Calculated properties

| crystal | space group | system | expt. | theory | remark | result |
|---|---|---|---|---|---|---|
| trigonal ordered K0.5Na0.5Zn0.5Cd0.5Sb0.5P0.5 | P3m1, No. 156 | - | - | hybrid DFT (HSE06) | - | theoretical band gap 0.92 eV |
| trigonal SrHfTeO6 | P312, No. 149 | at the lattice parameters of SrPtTeO6 | - | N12 | - | elastic constant C33 115.9 GPa; elastic constant C44 41.57 GPa; Poisson's ratio (Hill average) 0.323; longitudinal speed of sound in a polycrystal 5.194 km/s; transverse speed of sound in a polycrystal 2.657 km/s; elastic Debye temperature 367.1 K |
| LaZrN2 | R-3m | - | - | OFR2 | - | density of states within about 0.2 eV of the Fermi level 0.277 states/eV per atom; mean Fermi velocity 7.142 10⁵ m/s |
| tetragonal calcium hafnium oxide Ca4Hf3O10 | I4/mmm, No. 139 | - | - | N12 | - | electron effective mass 0.55 m_e |
| rhombohedral silver bismuth sulfide AgBiS2 | R3m, No. 160 | - | - | DFT-PBEsol | - | theoretical smallest direct gap 1.496 eV |
| MgHf2Pt4Zn | R-3m | +1.2% uniaxial strain along [0001] | - | rev-vdW-DF2 | - | density of states within about 0.2 eV of the Fermi level 0.500 states/eV per atom |
| triclinic C8H14O4 | P1, No. 1 | under 1 GPa | C8H14O4 (P1) at ambient pressure: volume 8.53 Å³/atom (296 K, diffraction) | PET-OMAD-S+D3(BJ) (machine-learned potential) | - | volume 7.4 Å³/atom |
| hexagonal Hf4GaGeC2 | P-6m2, No. 187 | - | - | hybrid DFT (HSE06) | - | theoretical band gap 0.00 eV |
| tetragonal intermetallic VCo4Ga3 | I4/mmm, No. 139 | - | - | DFT-PBEsol | - | volume 11.5 Å³/atom |
| monoclinic C18H10Cl2Bi2 | P2_1/c, No. 14 | - | - | DD-r2SCANH | - | theoretical smallest direct gap 4.459 eV |
| hexagonal hafnium nitride HfN | P6_3/mmc, No. 194 | optimized from the NiAs prototype | HfN (Fm-3m): formation enthalpy -369.3 kJ/mol (298 K) | DFT (r2SCAN) | - | formation energy -1.53 eV/atom |
| monoclinic AgBiSiSe4 | C2, No. 5 | C2 ordering | - | DFT (r2SCAN) | - | formation energy -0.32 eV/atom |
| monoclinic ordered MgSnP0.5As1.5 | Cc, No. 9 | - | - | MACE-MPA-0 (machine-learned potential) | - | formation energy -0.28 eV/atom |
| trigonal strontium bismuth oxide SrBi2O6 | P-31m, No. 162 | uniaxial strain ∥ [11-20]: +1% | - | DD-r2SCANH | - | onset of strong absorption (10 per μm) 4.131 eV; reflectance at 589 nm 10.95 %; refractive index at 589 nm 1.989; extinction coefficient at 589 nm 0.000; refractive index at 193 nm 2.033; extinction coefficient at 193 nm 0.539 |
| rhombohedral cesium indium iodide CsInI3 | R-3, No. 148 | -0.75% biaxial strain parallel to (0001) | - | hybrid DFT (HSE06) | - | theoretical band gap 0.00 eV |
| orthorhombic C5H10CdN4O4S2 | P2_12_12_1, No. 19 | under 2 GPa | - | DSH | - | theoretical band gap 6.77 eV |
| K2ScInO4 | P-6m2 | - | - | hybrid DFT (HSE06) | - | volume 14.1 Å³/atom |
| monoclinic Ti5Mo3C2N2 | C2, No. 5 | [100], [010] shear strain component = +6.75% | - | DFT (r2SCAN) | - | mean distance to the nearest neighbour 2.063 Å; shortest distance from N to its first shell of neighbours 2.029 Å; longest distance from N to its first shell of neighbours 2.186 Å |
| rhombohedral Bi2SbS | R-3m, No. 166 | - | - | DFT (LDA) | doubtful | density of states within about 0.2 eV of the Fermi level 0.582 states/eV per atom; mean Fermi velocity 8.895 10⁵ m/s |
| ZrMo2O8 | P-3m1 | +2% uniaxial strain along [1-100], other dimensions held | - | HSE06+D3 | - | theoretical band gap 4.70 eV |
| trigonal BaVAsO6 | P-31c, No. 163 | - | - | PET-MAD-S 1.6+D3(BJ) (machine-learned potential) | - | bulk modulus 112 GPa |
| cubic calcium arsenide CaAs | F-43m, No. 216 | - | - | PET-MAD-S 1.6 (machine-learned potential) | - | energy relative to the P-62m structure 822.0 meV/atom |
| trigonal ordered NaNbSe1.5S0.5 | P3m1, No. 156 | - | - | MACE-MPA-0 (machine-learned potential) | - | shear modulus (Hill average) 43.55 GPa; Young's modulus (Hill average) 109.2 GPa; elastic constant C11 159.3 GPa; elastic constant C12 60.64 GPa; elastic constant C13 32.35 GPa; elastic constant C33 112.2 GPa |
| monoclinic tungsten titanium tin sulfide WTiSn2S8 | C2/m, No. 12 | - | - | WC | doubtful: it includes the strain energy of another functional's geometry | formation energy -0.71 eV/atom |
| TiAgCo2 | P4/mmm | - | - | DFT-PBEsol | - | volume 12.6 Å³/atom |
| orthorhombic calcium tin selenide Ca2SnSe4 | Cmmm, No. 65 | - | - | SevenNet-l3i5 (machine-learned potential) | without LO-TO splitting | highest zone-center phonon 207 cm-1 |
| triclinic ordered In0.2Al0.8As0.2P0.2Sb0.6 | P1, No. 1 | P1 configuration, 60% heteroatomic pairs | - | hybrid DFT (HSE06) | - | energy relative to the Cm order 0.428 meV/atom |
| tetragonal intermetallic La2Pd2In | P4/mbm, No. 127 | - | - | MS-B86bl | - | density of states within about 0.2 eV of the Fermi level 0.559 states/eV per atom |
| tetragonal NaAlSiSe4 | I-4, No. 82 | - | - | SevenNet-l3i5 (machine-learned potential) | - | lowest optical phonon at the zone centre (negative if imaginary) 49.86 cm⁻¹ |
| cubic vanadium platinum nitride V3PtN | Pm-3m, No. 221 | - | - | BEEF-vdW | - | lowest optical phonon at the zone centre (negative if imaginary) 145.0 cm⁻¹ |
| tetragonal calcium gold phosphide CaAuP | I-4m2, No. 119 | - | - | hybrid DFT (HSE06) | - | density of states within about 0.2 eV of the Fermi level 0.151 states/eV per atom; shear modulus (Hill average) 28.88 GPa; Young's modulus (Hill average) 77.23 GPa; elastic constant C11 125.7 GPa; elastic constant C12 42.47 GPa; elastic constant C13 55.21 GPa |
| cubic intermetallic LiMnAu2 | Fm-3m, No. 225 | - | - | DFT-PBEsol | - | theoretical band gap 0.00 eV |